DFT results

- Ca<sub>4</sub>Al<sub>2</sub>Ge<sub>2</sub>AsP (Pm, #6): DFT-PBEsol V/N 23.7 Å³ per atom
- NiAuSn2 (P21/m): DFT-PBEsol heat of formation -0.18 eV/atom
- wurtzite MgSe, uniaxial [1-100] strain of -2.25%: GW (G0W0@PBE) computed E<sub>g</sub> 4.18 eV [expt.: unstrained MgSe (zincblende, F-43m): band gap 4.0 eV]
- Fe<sub>3</sub>Al (Fm-3m, #225), +2% (111) biaxial strain, out-of-plane dimension fixed: SCAN+rVV10 (remark: doubtful) strain energy 12.89 meV atom⁻¹, avg. in-plane stress (+ = tension) 7.388 GPa
- LuScCu2O2Se2 (P4mm), at 20 GPa: LC-ωPBE computed E<sub>g</sub>^dir 7.915 eV
- ScCrO<sub>4</sub> (I4<sub>1</sub>/amd, #141), ferromagnetic order: DFT-r2SCAN density of electronic states g(E) within roughly 0.4 eV on either side of the Fermi level 0.323 states/eV per atom, spin polarisation near the Fermi level 99.81 %, maximum local spin moment 1.025 μ_B
- Ti6IrCo (I4/mmm), +4.5% shear strain between [110] and [001]: DFT-PBEsol density of electronic states g(E) within roughly 0.2 eV on either side of the Fermi level 1.218 states/eV per atom, spin polarisation near the Fermi level -1.08 %, maximum local spin moment 0.667 μ_B, strain energy 8.649 meV atom⁻¹, shear stress component 4.071 GPa
- CuAu-I-type PtMn: AM05 (remark: doubtful: the run may have ended in a false, metastable or unconverged electronic or spin state) V/N 13.8 Å³ per atom [expt.: volume 14.66 Å³/atom (diffraction)]
- CaPbSn2O6 (Fm-3m): DFT-PBEsol computed E<sub>g</sub> 1.66 eV
- TiPdNi<sub>2</sub>Ge<sub>2</sub> (P4mm, #99): DFT-PBEsol V/N 13.6 Å³ per atom
- Ni<sub>5</sub>Mn<sub>2</sub>Sb (I4/mmm, #139): LAK (remark: doubtful: it includes the strain energy of another functional's geometry) heat of formation -0.08 eV/atom
- ordered ZrS<sub>0.2</sub>Se<sub>1.8</sub> (P3m1, #156), at 3 GPa: r²SCAN+rVV10 V/N 23.6 Å³ per atom